DFT results

PET-OMat-S (machine-learned potential) run on intermetallic Ag4Au5Pd [P2/m, no. 10] finished: wavenumber of the lowest-lying optical phonon at the Brillouin zone centre (negative if imaginary) = 46.65 cm^-1
DFT (PBEsol) run on velikite (SnHgCu2S4), biaxial ε_∥ = -2%, (001) plane finished: ΔE vs. the undeformed cell = 3.961 meV per atom, mean in-plane stress σ_∥ (positive = tensile) = -1.496 GPa
DFT (r2SCAN) run on Pd8CuAuIn6 [I4/mmm] finished: average volume per atom = 16.8 Å³ per atom
r2SCAN+rVV10 run on intermetallic Mn6NiAl [Pm-3, no. 200] finished: theoretical bandgap = 0.00 eV
DFT (r2SCAN) run on WMg4Te3O16 [C2, no. 5], (001)-plane biaxial strain: -3%, cell clamped out of plane finished: average electron effective mass = 0.69 mₑ
DFT (r2SCAN) run on zinc mercury telluride Zn2HgTe3 [P1, no. 1], uniaxially strained by +1.2% along [001] finished: theoretical bandgap = 0.43 eV
GFN1-xTB (tight binding) run on AlIn2P2As [P3m1, no. 156] finished: average volume per atom = 24.8 Å³ per atom
MACE-MPA-0 (machine-learned potential) run on intermetallic Ru3Rh2Co2 [R-3m, no. 166] finished: average volume per atom = 13.3 Å³ per atom
DFT (r2SCAN) run on C3H9ClSi [P21/m, no. 11], +5.4% shear, axes [001] and [010] finished: average electron effective mass = 0.54 mₑ
DFT (r2SCAN) run on SnPb3SeTe3 [R3m, no. 160] (remark: doubtful) finished: hole eff. mass (directional harmonic avg.) = 0.109 mₑ
HSE03 run on SnZr4C2Se [P-6m2, no. 187], (0001)-plane biaxial strain: -2.25%, cell clamped out of plane finished: density of states within about 0.2 eV of the Fermi energy = 0.307 states/eV per atom
hybrid DFT (HSE06) run on L10 RhV, at p = 6 GPa finished: density of states within about 0.2 eV of the Fermi energy = 0.755 states/eV per atom, avg. Fermi velocity v_F = 6.126 10⁵ m/s
PET-MAD-S 1.6 (machine-learned potential) run on GaSb [I-4m2] finished: Debye temperature from elastic wave velocities = 239.9 K [experiment: GaSb (zincblende, F-43m): Debye temperature = 266 K (300 K)]
DFT (PBEsol) run on Ruddlesden-Popper TiSr2O4 [I4/mmm, no. 139], biaxial ε_∥ = +1.5%, (001) plane finished: average volume per atom = 13.7 Å³ per atom [experiment: unstrained TiSr2O4 (I4/mmm): volume = 13.58 Å³/atom (diffraction)]
PET-OMat-S (machine-learned potential) run on Cr2TaCN2 [P3m1, no. 156] finished: average volume per atom = 9.2 Å³ per atom
DD-RSH-CAM run on Bi3O4Br [P4/mmm, no. 123] finished: theoretical direct gap E_g,dir = 3.006 eV